{"formula": "tetragonal HfLiGe", "sg": "No. 139", "xc": "PET-MAD-S 1.6 (machine-learned potential)", "volume per atom [A^3/atom]": 17.2}
{"formula": "rhombohedral SrMgSeTe", "sg": "No. 160", "xc": "revPBE+D3(BJ)", "volume per atom [A^3/atom]": 27.5}
{"formula": "rhombohedral Hf₃Si₃N₈", "sg": "No. 146", "xc": "PBEsol", "volume per atom [A^3/atom]": 11.6}
{"formula": "cubic Zn₃O₄", "sg": "No. 227", "case": "+1.2% (111) biaxial strain", "xc": "RPBE", "volume per atom [A^3/atom]": 11.7}
{"formula": "HfSi2O6", "sg": "C222", "case": "at 4 GPa", "xc": "PBE", "volume per atom [A^3/atom]": 16.8}
{"formula": "hexagonal B₂NAs", "sg": "No. 187", "xc": "GFN1-xTB (tight binding)", "remark": "doubtful: it relaxed to a cell whose proportions differ from the given one's by over 8%", "volume per atom [A^3/atom]": 12.3}
{"formula": "Cs2ZnBr4", "sg": "Pnma", "xc": "PET-MAD-S 1.6 (machine-learned potential)", "volume per atom [A^3/atom]": 38.3, "experiment": "volume = 38.24 Å³/atom (diffraction)"}
{"formula": "Pb3Ge2Se5", "sg": "R-3m", "case": "at 2 GPa", "xc": "PET-OMat-S (machine-learned potential)", "volume per atom [A^3/atom]": 26.0}